Computed values

Calculations on Ba$_2$TmNbO$_6$ (Fm$\bar{3}$m, no. 225) with G₀W₀@r2SCAN (remark: 4f levels left out) yield a calculated band gap by G0W0 of 4.98 eV.
With G₀W₀@r2SCAN, we obtain for HeBa$_3$In$_2$O$_6$ (I4/mmm, no. 139) a calculated band gap by G0W0 of 3.82 eV.
With G₀W₀@r2SCAN, we obtain for TlDyS$_2$ (R$\bar{3}$m, no. 166) (remark: 4f levels left out) a calculated band gap by G0W0 of 2.56 eV.
With G₀W₀@r2SCAN, we obtain for MgSiO3 post-perovskite (Cmcm) a calculated band gap by G0W0 of 8.62 eV. As measured, MgSiO3 (enstatite, Pbca) has a band gap of 8.8 eV (300 K, normal-incidence specular reflectance).
Calculations on Y$_3$GaO$_6$ (Cmc2$_1$, no. 36) with G₀W₀@r2SCAN yield a calculated band gap by G0W0 of 6.06 eV. Experimentally, it has a band gap of 5.49 eV (powder, UV-visible absorption).
With G₀W₀@r2SCAN, we obtain for Be$_2$GeSiP$_4$ (I$\bar{4}$, no. 82) a calculated band gap by G0W0 of 1.79 eV.
Calculations on BiSb$_3$Te$_6$ (R3m, no. 160) with G₀W₀@r2SCAN yield a calculated band gap by G0W0 of 0.56 eV. As measured, BiSb3Te6 (alloy, R-3m) has a band gap of 0.17 eV (FTIR absorption edge).
With G₀W₀@r2SCAN, we obtain for Ag$_2$PbSe$_2$ (P$\bar{3}$m1, no. 164) a calculated band gap by G0W0 of 0.89 eV.
With G₀W₀@r2SCAN, we obtain for Ca$_3$(BO$_3$)As (P6$_3$/mmc, no. 194) a calculated band gap by G0W0 of 3.71 eV.
With G₀W₀@r2SCAN, we obtain for HgCd$_2$Se$_2$S (Imm2, no. 44) a calculated band gap by G0W0 of 1.16 eV.
Calculations on ZnAlBS4 (I-4) with G₀W₀@r2SCAN yield a calculated band gap by G0W0 of 4.64 eV.
With G₀W₀@r2SCAN, we obtain for Ca2Ga2O5 (Ima2) a calculated band gap by G0W0 of 4.84 eV.